triclinic BiHgKBr$_3$Cl$_3$ (P1) by MACE-MPA-0 (machine-learned potential) → frequency of the lowest Γ-point optical mode (negative values denote imaginary frequencies) 20.07 1/cm
SrCaAgSb (F-43m) by PET-OMAD-S (machine-learned potential) → frequency of the lowest Γ-point optical mode (negative values denote imaginary frequencies) 62.33 1/cm
LaInSe2 (Pmn21) by PET-OMat-S (machine-learned potential) → frequency of the lowest Γ-point optical mode (negative values denote imaginary frequencies) 40.57 1/cm
tetragonal AgPtTi (I4mm), using the TiNiAg cell parameters by PET-OMat-S (machine-learned potential) → frequency of the lowest Γ-point optical mode (negative values denote imaginary frequencies) 156.1 1/cm
orthorhombic CuSbS (Pmn2$_1$) by DFT-PBEsol → frequency of the lowest Γ-point optical mode (negative values denote imaginary frequencies) 61.95 1/cm
MgBeSbH (P3m1) by DFT-PBEsol → frequency of the lowest Γ-point optical mode (negative values denote imaginary frequencies) 107.9 1/cm
magnesite (magnesium carbonate) by DFT-PBEsol → frequency of the lowest Γ-point optical mode (negative values denote imaginary frequencies) 213.3 1/cm, lattice thermal conductivity (κ$_{xx}$ + κ$_{yy}$ + κ$_{zz}$)/3 at 300 K 15.83 W m⁻¹ K⁻¹, basal-plane (⊥ c) lattice thermal conductivity at T = 300 K 15.94 W m⁻¹ K⁻¹, c-axis lattice thermal conductivity at 300 K 15.62 W m⁻¹ K⁻¹, isotopically pure lattice thermal conductivity κ$_{pure}$ at 300 K, averaged over x, y and z 16.17 W m⁻¹ K⁻¹; vs lab value: thermal conductivity = 5.83 W/(m K) (magnesite, polycrystal, 298 K), thermal conductivity = 7.95 W/(m K) (polycrystal, 99% dense, 308 K, measured on a machined disk), thermal conductivity = 5.82 W/(m K) (magnesite, 298 K, natural)
orthorhombic monochlorogermane (Cmc2$_1$), under 6 GPa pressure by r2SCAN+D3(BJ) → frequency of the lowest Γ-point optical mode (negative values denote imaginary frequencies) 65.86 1/cm
monoclinic NbRb$_2$CsSe$_3$Te (Cm), uniaxially strained by +2% along [010] by HISS → frequency of the lowest Γ-point optical mode (negative values denote imaginary frequencies) 25.89 1/cm
ZrSi2-type hafnium digermanide, uniaxially strained by +2% along [001], zero transverse strain by MACE-MPA-0 (machine-learned potential) → frequency of the lowest Γ-point optical mode (negative values denote imaginary frequencies) 76.61 1/cm
cubic PbHgCa$_2$ (Fm$\bar{3}$m), using the Ca$_2$HgGe cell parameters by DFT-r2SCAN → frequency of the lowest Γ-point optical mode (negative values denote imaginary frequencies) 65.82 1/cm
tetragonal InAg$_2$Mg$_3$ (P4/mmm) by MACE-MPA-0 (machine-learned potential) → frequency of the lowest Γ-point optical mode (negative values denote imaginary frequencies) 60.53 1/cm